Calculated properties

1. gamma′-TiCo₃, -2.4% (110) biaxial strain: r²SCAN (remark: doubtful) density of states within about 0.2 eV of the Fermi level 0.799 states/eV per atom, mean Fermi velocity 2.896 10⁵ m/s, spin polarisation near the Fermi level -91.55 %, largest spin moment on one atom 1.337 μB, energy relative to the unstrained cell 16.82 meV/atom, mean in-plane stress, positive in tension -10.09 GPa
2. CaMgAu₂Al [I4̄m2, no. 119]: r²SCAN resistivity times mean free path, ρλ (along c) 15.61 10⁻¹⁶ Ω m²
3. YInSe3 [Pnma]: GGA-PBEsol formation energy -1.14 eV/atom
4. β-TeO₃, -3% (0001) biaxial strain: PET-MAD-S 1.6+D3(BJ) (machine-learned potential) mean lattice thermal conductivity at 300 K 70.99 W/(m K), lattice thermal conductivity across the c axis at 300 K 60.49 W/(m K), lattice thermal conductivity along the c axis at 300 K 91.98 W/(m K), mean lattice thermal conductivity at 300 K with a single isotope of each element 74.41 W/(m K)
5. MgCuP [P6₃mc, no. 186]: PET-OMAD-S (machine-learned potential) (remark: doubtful: it relaxed to a cell whose proportions differ from the given one's by over 8%) formation energy -0.43 eV/atom
6. Zn3Cd3SeTe5 [P3m1]: GGA-PBEsol volume 30.0 Å³/atom
7. Pt2Al3 [P-3m1]: r²SCAN-L formation energy -0.98 eV/atom; vs experimental value: formation enthalpy -475 kJ/mol, or -0.9846 eV/atom (quoted from the de Boer and Pretorius compilations)
8. Cd4SeTe3 [Amm2]: PET-OMAD-S (machine-learned potential) volume 32.7 Å³/atom
9. Hf₄AsC₂S [P6̄m2, no. 187]: GGA-PBEsol formation energy -1.24 eV/atom
10. AgPbSeF [P4/nmm, no. 129], ε_biax = -1.5% in the (001) plane, all other strains zero: r²SCAN energy relative to the unstrained cell 4.528 meV/atom, mean in-plane stress, positive in tension -2.479 GPa
11. GaAl₂B₂P₅ [R3m, no. 160]: r²SCAN formation energy -0.34 eV/atom
12. CsK₂P [Fm3̄m, no. 225]: PET-MAD-S 1.6 (machine-learned potential) formation energy -0.32 eV/atom